First-principles data

| Crystal | Symmetry | System | experiment | Theory | Calculated energy gap [eV] |
|---|---|---|---|---|---|
| LiLu(CN2)2 | C2/m | - | - | HSE | 4.4 |
| Rb2Ag2SeS | Amm2 | - | - | DD-RSH-CAM with spin-orbit coupling | 3.6 |
| Nb₃Pd₈In₇ | P4/mmm | - | - | r²SCAN | 0.0 |
| Ba(IO₃)₂ | R3 | - | - | r²SCAN | 3.6 |
| SrHgPb | P6₃mc | - | - | r²SCAN | 0.0 |
| ThWO₄(TeO₃) | P2₁/c | - | - | an optimally tuned hybrid with spin-orbit coupling | 5.0 |
| Hg₂Mo₂O₇ | P1̄ | - | - | HSE | 3.5 |
| K₂MgH₄ | I4/mmm | - | - | HSE | 4.5 |
| YScO₃ | Pnma | - | YScO3 (phase not stated): band gap = 5.8 eV (film, co-sputtered on Ge) | HSE | 6.3 |
| KMgAs | P4/nmm | - | - | r²SCAN+rVV10 | 1.8 |
| SrNbO2N | I4cm | - | SrNbO2N (phase not stated): band gap = 1.8 eV | HSE | 2.7 |
| Sr₂AgO₂I₂ | I4/mmm | - | - | r²SCAN+rVV10 | 0.0 |
| ordered CuIn₀.₅Ga₀.₅S₂ | I4̄ | - | - | HSE | 1.7 |
| Ca₃YBC₅ | Pm | - | - | r²SCAN | 0.9 |
| Rb6CdBr8F32 | P422 | - | - | HSE | 4.5 |
| cubic double perovskite Sr₂AlSbO₆ | - | - | - | HSE | 4.2 |
| cubic YOF | F4̄3m | - | YOF (R-3m): band gap = 7.2 eV (powder) | DD-r²SCANH with spin-orbit coupling | 9.1 |
| GaI | Cmcm | - | - | r²SCAN+rVV10 | 1.8 |
| K₂CdTe₂ | Immm | start: r²SCAN | - | GW (G0W0 from r²SCAN) | 1.6 |
| NaTaOCl₄ | C2 | - | - | r²SCAN+rVV10 | 3.2 |
| K₂AuSb | Cmcm | - | - | HSE | 1.5 |
| NaAlSe₂ | I4/mcm | - | - | DD-r²SCANH with spin-orbit coupling | 4.1 |
| TiGeO₄ | Cmmm | - | - | GW (G0W0 from r²SCAN) | 3.2 |
| Na₄InBr₅ | I4/mmm | - | - | r²SCAN+rVV10 | 1.4 |
| CsBaBi | Pnma | - | - | HSE | 1.4 |
| LiZnNb₃O₉ | Cc | - | - | HSE | 4.3 |
| ordered In₀.₂₅Ga₀.₂₅Al₀.₅Sb | R3m | - | - | HSE | 0.8 |
| LiBe2BS4 | I-4 | - | - | GW (G0W0 from r²SCAN) | 4.4 |
| 1T-ZrTe2 | P-3m1 | - | - | HSE | 0.0 |
| Li₂Cd₃SiAs₄ | C2 | - | - | HSE | 0.9 |
| vacancy-ordered double perovskite Rb2SnBr6 | Fm-3m | - | - | HSE | 2.4 |
| AgMgF3 | R-3 | - | - | DD-r²SCANH with spin-orbit coupling | 6.8 |